| Compound | Space group | System | lab value | Theory | Volume [Å³/atom] |
|---|---|---|---|---|---|
| beta-hafnium nitride bromide | R-3m | - | HfNBr (Pmmn): volume 21.12 Å³/atom (diffraction) | r2SCAN+rVV10 | 18 |
| SrCdBiSb | Pnma | - | - | DFT (r2SCAN) | 31 |
| BiCuP2Se6 | P-31c | - | volume 24.57 Å³/atom (293 K, diffraction) | r2SCAN+rVV10 | 25 |
| Li2BaSnSe4 | I-42m | - | - | r2SCAN+rVV10 | 27 |
| PbSnS2 | Pmc21 | - | - | r2SCAN+rVV10 | 25 |
| CsMg2Se2Br | Pmc21 | - | - | r2SCANh | 32 |
| LiSrBi | Pnma | - | - | r2SCAN+rVV10 | 29 |
| YCuSi | P63/mmc | - | volume 18.49 Å³/atom (diffraction) | DFT (r2SCAN) | 19 |
| CsLuSn2Se6 | P1 | - | - | HSEsol | 33 |
| lithium magnesium orthosilicate | Pc | - | Li2MgSiO4 (P21/c): volume 10.51 Å³/atom (diffraction) | DFT (r2SCAN) | 10 |
| LiMnCrF6 | P42nm | - | - | hybrid DFT (HSE06) | 12 |
| KInSe2 | I4/mcm | - | KInSe2 (C2/c): volume 31.17 Å³/atom (diffraction) | DFT-PBE | 30 |
| CsBaAcCl6 | P-6 | - | - | DFT-PBE | 31 |
| CeMn3Cr4O12 | Im-3 | - | - | r2SCAN+U | 10 |
| LiCa2FeN2 | I-42m | - | - | DFT (r2SCAN) | 16 |
| PaHfS4 | C2/m | - | - | r2SCAN+rVV10 | 25 |
| Ti4Co9Be5 | P-3m1 | - | - | DFT (r2SCAN) | 10 |
| Hg2CdSe2Cl2 | Ibam | spin polarization neglected | - | DFT-PBE | 31 |
| LaPt2GeSi | P4/nmm | - | - | DFT (r2SCAN) | 19 |
| CdCl2-type cobalt dichloride | R-3m | - | volume 21.09 Å³/atom (diffraction) | r2SCAN+U+rVV10 | 21 |
| K2ZnCrF6 | P4/mmm | - | - | r2SCAN+U | 14 |
| CaBiS2Cl | Pnma | - | - | r2SCAN+rVV10 | 26 |
| K2CuNbSe4 | Fddd | - | - | DFT-PBE | 30 |
| OsAl2 | P6222 | - | - | DFT (r2SCAN) | 14 |